Task: estimate the PET-OMAD-S (machine-learned potential) result for intermetallic La2Pd2Au3 (space group C2/m) ((010) plane strained biaxially by +1.5%).
Answer: mean atomic volume 21.4 Å³ per atom

Task: estimate the HSE06 result for Ti4W5 (space group P-3m1) (-1% biaxial strain in the (10-10) plane).
Answer: mean atomic volume 15.8 Å³ per atom

Task: estimate the CHGNet 0.3.0+D3(BJ) (machine-learned potential) result for Pb2LiCuS2F2 (space group P-4m2).
Answer: mean atomic volume 16.6 Å³ per atom

Task: estimate the SCAN result for InAl3SbAs3 (space group Pmm2).
Answer: mean atomic volume 25.6 Å³ per atom

Q: What does r2SCAN give for intermetallic LaAuCuGa2 (space group P4/nmm) ((001) plane strained biaxially by -0.5%)?
A: The mean atomic volume is 19.3 Å³ per atom.

Task: estimate the PET-MAD-S 1.6 (machine-learned potential) result for La3Ni2S6 (space group I4/mmm).
Answer: mean atomic volume 21.8 Å³ per atom

Q: What does HISS give for intermetallic Ta3W3Mo2 (space group Immm) (uniaxial [001] strain of +1.2%)?
A: The mean atomic volume is 16.4 Å³ per atom.

Task: estimate the GFN1-xTB (tight binding) result for GaAl4BAs6 (space group P3m1).
Answer: mean atomic volume 20.6 Å³ per atom

Q: What does PBEsol give for AgCdGaTe2Se (space group Cc)?
A: The mean atomic volume is 29.2 Å³ per atom.

Task: estimate the r2SCAN result for the strontium tin oxide Sr4Sn3O10 (space group I4/mmm) ((100) plane strained biaxially by +1.6%).
Answer: mean atomic volume 14.4 Å³ per atom

When LaCoO3 (Pm-3m) is measured, the volume is 11.15 Å³/atom (diffraction).
Task: estimate the MACE-MPA-0 (machine-learned potential) result for LaCoO3 (space group R-3c).
Answer: mean atomic volume 12.0 Å³ per atom

In the lab, unstrained VAu2 (Cmcm) shows a volume of 15.93 Å³/atom (diffraction).
Q: What does r2SCAN give for VAu2 (space group Cmcm) (+2.4% biaxial strain in the (010) plane)?
A: The mean atomic volume is 17.2 Å³ per atom.